ScZr2In3 in Cmmm by MGGAC -> average DOS within approximately ±0.2 eV of the Fermi level 0.745 states/eV per atom
orthorhombic BaPbTi2O6 in Amm2, No. 38, P = 20 GPa by GGA-PBEsol -> static dielectric constant 302.3
Nb4CdGaC2 in P-6m2, on the lattice of Nb4InGaC2 by AM05 -> average DOS within approximately ±0.2 eV of the Fermi level 0.390 states/eV per atom
trigonal GaB2NP2 in P3m1, No. 156 by r²SCAN -> density 3.932 g/cc, average nearest-neighbor distance ⟨dNN⟩ 1.834 Å, unit-cell edge length a 3.205 Å, cell length c 7.940 Å, avg. 1NN shell distance (P site) 1.971 Å
NbAs in I41md by GGA-PBEsol -> average volume per atom 17.1 Å³ per atom [experiment: volume 17.39 Å³/atom (diffraction)]
monoclinic Fe4PtNi3 in C2/m, No. 12 by SevenNet-0 (machine-learned potential) -> min. optical phonon freq. at Γ (imag. as negative) 79.66 cm^-1
rhombohedral MoPt3 in R-3m, No. 166 by HISS -> Debye characteristic temperature from elastic data 269.1 K
triclinic FeRh2Te4 in P-1, No. 2 by HSE -> average volume per atom 22.9 Å³ per atom
cubic V3Cu in Pm-3m, No. 221 by LDA -> calculated band-gap energy 0.00 eV
cubic Mg6GeO8 in Fm-3m, No. 225, -0.8% isotropic strain within the (001) plane by MACE-MPA-0 (machine-learned potential) -> total energy per atom referenced to zero strain 1.053 meV per atom, mean in-plane stress (negative in compression) -2.105 GPa
triclinic C11H12FIN4O3 in P1, No. 1 by r²SCAN+D3(BJ) -> min. optical phonon freq. at Γ (imag. as negative) 47.15 cm^-1
CoNi12Au3 in P4/mmm, on the lattice of CoNi12Cu3 by GGA-PBEsol -> average DOS within approximately ±0.4 eV of the Fermi level 1.361 states/eV per atom, spin polarization ratio near the Fermi energy -53.21 %, GH 122.3 GPa, Young's modulus (Voigt–Reuss–Hill average) 328.1 GPa, single-crystal elastic constant C11 441.6 GPa, single-crystal elastic constant C12 306.1 GPa
orthorhombic Pt5Al in Cmmm, No. 65 by RPA@r²SCAN -> enthalpy of formation -0.48 eV atom⁻¹
triclinic C23H12F3NO6Se4 in P-1, No. 2 by r²SCAN+D3(BJ) -> calculated band-gap energy 1.16 eV
tetragonal Ba3In2O6 in I4/mmm, No. 139 by r²SCAN -> 50th-percentile optical transition energy 8.043 eV
ZrSe2 in P63mc by HSE06+D3(BJ) -> average volume per atom 24.2 Å³ per atom
orthorhombic W3VN4 in Fmm2, No. 42 by r²SCAN -> average DOS within approximately ±0.4 eV of the Fermi level 0.510 states/eV per atom
Sn3SSe3Te2 in P3m1, P3m1 order with 0% unlike pairs by HSE06+D3(BJ) (remark: doubtful: it includes the strain energy of another functional's geometry) -> energy relative to the P3m1 ordering with 25% unlike pairs -1.293 meV per atom
tetragonal Ti2MnPd2CoAl2 in P-4m2, No. 115 by PBEsol+SOC (remark: doubtful) -> largest on-site spin moment 0.172 Bohr magnetons
NbPt3S3Se5 in P3m1 by r²SCAN+D3(BJ) -> calculated band-gap energy 0.00 eV
wurtzite MnTe in P63mc, +2% biaxial strain in the (10-10) plane by WC (remark: not the ground state) -> calculated band-gap energy 0.00 eV [experiment: MnTe (P63mc): band gap 2.5 eV (film, 100 nm, Tauc plot from transmittance and reflectance)]
monoclinic C18H10Br2N2 in P2_1/c, No. 14 by MVS -> harmonic mean of the directional hole effective masses 2.843 m0
PbO2 in I41/amd by SevenNet-l3i5 (machine-learned potential) -> enthalpy of formation -0.77 eV atom⁻¹ [experiment: PbO2 (P42/mnm): formation enthalpy -65.6 kcal/mol (298 K)]
WFe2Ni in P4/mmm by LDA (remark: doubtful) -> min. optical phonon freq. at Γ (imag. as negative) 150.2 cm^-1